Calculations on Sn4Si3C (space group P3m1) with PET-OMAD-S (machine-learned potential) yield a mean atomic volume of 24.0 Å3/atom.

With DFT-r2SCAN, we obtain for Y4SbS3 (space group Cmmm) a mean atomic volume of 23.3 Å3/atom.

Calculations on tellurantimony (Sb2Te3) (+2.4% shear, axes [1-100] and [11-20]) with MACE-MPA-0+D3(BJ) (machine-learned potential) (remark: without LO-TO splitting) yield a highest-frequency Γ mode without LO–TO splitting of 174 cm-1. Experimentally, unstrained Sb2Te3 (rhombohedral, R-3m) has a highest zone-centre phonon of 165 cm⁻¹ (Raman spectroscopy).

Calculations on zinc-blende AlP (space group F-43m) (+3% biaxial strain in the (111) plane, other dimensions held) with optPBE-vdW yield a calculated minimum direct band gap of 2.470 eV. As measured, unstrained AlP (zincblende, F-43m) has a smallest direct gap of 3.63 eV (at zone centre, extrapolated to 0 K).